Compound & Symmetry & System & Method & Remark & Result & experiment \\
\hline
RbTlO (110) surface & C2/m & 10.6 Å thick film & WC & doubtful: it includes the strain energy of another functional's geometry & surface energy per unit area 0.33 J m⁻² & - \\
Ta4FeZn (101) surface & P4/mcc & 5.8 Å thick film & PET-OMat-S (machine-learned potential) & - & surface energy per unit area 2.37 J m⁻² & - \\
PbSnO3 (100) surface & C2/m & 12.5 Å thick film & r²SCAN & - & ionization potential 6.81 eV & - \\
Pd12Ag3Cu & P4/mmm & neutral silver vacancy defect (site 2 of 2), 32-atom cell, chemical potentials of the pure elements & r²SCAN & - & ΔEf 1.50 eV & - \\
Cu2ZnGeSe4 & I-4 & - & PET-MAD-S 1.6 (machine-learned potential) & - & V/N 21.8 A^3/atom & Cu2ZnGeSe4 (I-42m): volume = 21.73 Å³/atom (diffraction) \\
LaBi2Sb2 & Cmcm & - & HLE17 & - & average DOS within approximately ±0.2 eV of the Fermi level 0.598 states/eV per atom & - \\
Ni2Se3 & R-3c & - & vdW-DF-cx & - & average DOS within approximately ±0.4 eV of the Fermi level 0.614 states/eV per atom & - \\
TiMo2Si2C5 & R3m & neutral Mo vacancy (site 2 of 2), 40-atom cell & GAM & - & average DOS within approximately ±0.4 eV of the Fermi level 0.340 states/eV per atom & - \\
FePd2Ni5 & I4/mmm & neutral iron vacancy defect, 32-atom supercell & HISS & doubtful: the cells may be in different spin or electronic states, so their differences needn't come from the stated change & average DOS within approximately ±0.4 eV of the Fermi level 0.268 states/eV per atom; degree of spin polarisation around EF -11.84 %; total spin magnetic moment of the cell 30.55 μ_B; max. atomic spin moment ms 3.379 μ_B & - \\
Ba4Cu3 & C2/m & - & HISS & - & calculated Eg 0.00 eV & - \\
BaTa2O6 (11-20) surface & P-31m & 10.7 Å thick film & PET-MAD-S 1.6+D3(BJ) (machine-learned potential) & - & surface energy per unit area 1.09 J m⁻² & - \\
PdSe6I2 & P-1 & two-dimensional crystal, 1-layer & HSE06+D3 & - & ⟨dNN⟩ 2.408 Å; vertical distance between the top and bottom atoms 4.223 Å; lattice parameter along the a axis 4.734 Å; cell parameter along the b axis 8.572 Å & - \\